DFT results

1. Ag1 Au1 F4 [I4/mcm], lattice fixed to that of NaAuF4: HSE06@PBE computed band gap 3.0 eV
2. In1 O3 Sc1 [R3c], -2.4% biaxial strain parallel to (0001): PBEsol computed band gap 3.0 eV
3. In1 Te1 [P-6m2]: GW (G0W0@PBEsol) computed band gap 0.7 eV; vs expt.: In1 Te1 (tetragonal TlSe-type, I4/mcm): band gap = 0.4 eV (77 K, scanning tunnelling spectroscopy)
4. In3 O6 Sc1 [R3], +1.6% biaxial strain parallel to (0001): PBE0 computed band gap 4.0 eV
5. Al3 O6 Y1 [C2/m]: PBE computed band gap 4.4 eV
6. Al3 As1 P2 [P-3m1], +3% biaxial strain parallel to (0001): PBEsol computed band gap 0.0 eV
7. C1 Si1 [P-6m2], under uniaxial strain of +2% in the [1-100] direction, other dimensions fixed: HSE06 computed band gap 2.4 eV; vs expt.: unstrained C1 Si1 (4H, P63mc): band gap = 3.26 eV (300 K)
8. NbVN2 [P3m1], -1% biaxial strain in the (0001) plane: WC computed band gap 0.0 eV